Simulation summary

We ran r²SCAN on MgZr2O5 (space group Cmcm) and found that its net magnetization is 0.0 μB per atom. We ran r²SCAN+DMFT at 600 K on Mg2CoCr3S8 (space group R-3m) and found that its DMFT magnetic-ion character of the band-edge states (lesser of the two edge values, 0 if there is no gap or a broad band defines it) is 25 %. We ran optB86b-vdW on Ge2Se3 (space group R-3m) and found that its E_form is -0.2 eV atom⁻¹. When the (010) surface of RaSiN2 (space group Cmce) is calculated with r²SCAN, the ionization potential (IP) is 1.4 eV. When Li2SrSnSe4 (space group I-42m) is calculated with r²SCAN, the mass per unit volume is 4.33 g cm⁻³, the energy relative to competing phases is -9 meV per atom and the cohesive energy (E_coh) is 3.61 eV atom⁻¹. We ran the RPA on the volume (on PBEsol's orbitals) on NaLi8NSe3 (space group Pm-3m) and found that its equilibrium volume V_0 within the random phase approximation (RPA) is 14.92 A^3/atom. We ran r²SCAN+rVV10 on Mg2TeS (space group I-42d) and found that its volume per atom is 27 A^3/atom. When LiCaBi (space group Pnma) is calculated with r²SCAN, the E_form is -1.0 eV atom⁻¹. We ran r²SCANh on ScIn3S6 (space group I41/amd) and found that its E_form is -1.1 eV atom⁻¹. When Hf5CuBi3 (space group P63/mcm) is calculated with r²SCAN, the net magnetization is 0.0 μB per atom. We ran r²SCAN on Nb2Cu2Be15 (space group R-3m) and found that its E_form is -0.2 eV atom⁻¹. We ran derived from r²SCAN and from AFQMC on cohesion (with the RPA's size correction) on calcite-type scandium borate (space group R-3c) and found that its AFQMC cohesive energy per unit volume is 0.696 eV/Å³. When HgAl2O(BO3)2 (space group R32) is calculated with r²SCAN, the mass per unit volume is 4.10 g cm⁻³, the energy relative to competing phases is 58 meV per atom and the cohesive energy (E_coh) is 5.81 eV atom⁻¹. We ran r²SCAN on NaRhTe2 (space group P-3m1) and found that its E_form is -0.7 eV atom⁻¹. As measured, Dy2Mo2O7 (Fd-3m) has a band gap of 0.17 eV (single crystal, 10 K, optical conductivity). When Dy2Mo2O7 (space group Fd-3m) (j: 0.2, double counting: following, bands: pbesol, kelvin: 600) is calculated with PBEsol+DMFT at 600 K with J = 0.2 eV, paramagnetic (remark: 4f levels left out; 4f moments left out), the DMFT bandgap E_g in the PM phase is 0.0 eV, the DMFT mass enhancement is 2.10, the electronic specific heat coefficient γ per formula unit from dynamical mean-field theory is 54.6 mJ/(mol K²), the largest persistent on-site moment along one axis in the paramagnetic DMFT solution is 1.02 Bohr magnetons and the maximum DMFT instantaneous local moment √⟨m_z²⟩ is 1.78 Bohr magnetons. When Zr4NbTe4 (space group I4/m) is calculated with r²SCAN+rVV10, the modulus of rigidity is 33 GPa and the Young's modulus E is 86 GPa.